Calculated properties

| compound | space group | functional | result | measured |
|---|---|---|---|---|
| PbBi(OH)Te<sub>2</sub>·2H<sub>2</sub>O | Cm, No. 8 | hybrid DFT (HSE06) | computed direct gap E<sub>g</sub>^dir 1.93 eV | - |
| Zn<sub>2</sub>TeS | I-42d, No. 122 | r2SCANh | computed direct gap E<sub>g</sub>^dir 2.59 eV; computed band gap including spin-orbit coupling 2.46 eV; ρ 5.09 g/cm³; signed distance to the hull of all other phases (positive above) 40 meV per atom | ZnS0.5Te0.5 (alloy): band gap 2.36 eV |
| orthorhombic ZnGeN<sub>2</sub> | Pna2<sub>1</sub>, No. 33 | hybrid DFT (HSE06) | computed direct gap E<sub>g</sub>^dir 3.28 eV; computed band gap including spin-orbit coupling 3.28 eV; ρ 6.06 g/cm³; signed distance to the hull of all other phases (positive above) -201 meV per atom | band gap 3.4 eV (vapor-liquid-solid grown, photoluminescence), band gap 3.4 eV (direct) |
| Na<sub>3</sub>(CN<sub>2</sub>)(N<sub>3</sub>) | Pm-3m, No. 221 | hybrid DFT (HSE06) | computed direct gap E<sub>g</sub>^dir 4.06 eV | - |
| Cr<sub>4</sub>O<sub>5</sub>S | P321, No. 150 | r2SCAN+U | computed direct gap E<sub>g</sub>^dir 1.66 eV | - |
| W2Si3As3S4 | P-6 | hybrid DFT (HSE06) | computed direct gap E<sub>g</sub>^dir 1.66 eV | - |
| MnCrVO<sub>6</sub> | P-42<sub>1</sub>m, No. 113 | HSEsol | computed direct gap E<sub>g</sub>^dir 1.59 eV; ρ 5.07 g/cm³; signed distance to the hull of all other phases (positive above) 56 meV per atom | - |
| YSiBrF<sub>4</sub> | P2<sub>1</sub>/m, No. 11 | hybrid DFT (HSE06) | computed direct gap E<sub>g</sub>^dir 3.05 eV; computed band gap including spin-orbit coupling 3.05 eV | - |
| Tl<sub>2</sub>In<sub>10</sub>SnGe<sub>2</sub>Te<sub>19</sub> | C2, No. 5 | hybrid DFT (HSE06) | computed direct gap E<sub>g</sub>^dir 1.53 eV | - |
| Mg2ZnV2O8 | Cmce | hybrid DFT (HSE06) | computed direct gap E<sub>g</sub>^dir 4.97 eV; ρ 3.97 g/cm³; signed distance to the hull of all other phases (positive above) 8 meV per atom | - |
| BaNiP2 | Pmma | DFT (r2SCAN) | computed direct gap E<sub>g</sub>^dir 0.36 eV | - |
| Zr3TaO3NS4 | P21 | hybrid DFT (HSE06) | computed direct gap E<sub>g</sub>^dir 3.30 eV; computed band gap including spin-orbit coupling 2.97 eV | - |
| orthorhombic LaScO3 | Pnma | hybrid DFT (HSE06) | computed direct gap E<sub>g</sub>^dir 5.85 eV; computed band gap including spin-orbit coupling 5.82 eV | band gap 6.0 eV (onset of optical conductivity) |
| BO | Pnnm, No. 58 | hybrid DFT (HSE06) | computed direct gap E<sub>g</sub>^dir 5.59 eV | - |
| BaZnPF | P4/nmm, No. 129 | hybrid DFT (HSE06) | computed direct gap E<sub>g</sub>^dir 1.24 eV; ρ 5.11 g/cm³; signed distance to the hull of all other phases (positive above) -8 meV per atom | - |
| beta-HfB<sub>2</sub>O<sub>5</sub> | - | hybrid DFT (HSE06) | computed direct gap E<sub>g</sub>^dir 6.41 eV; computed band gap including spin-orbit coupling 6.27 eV | - |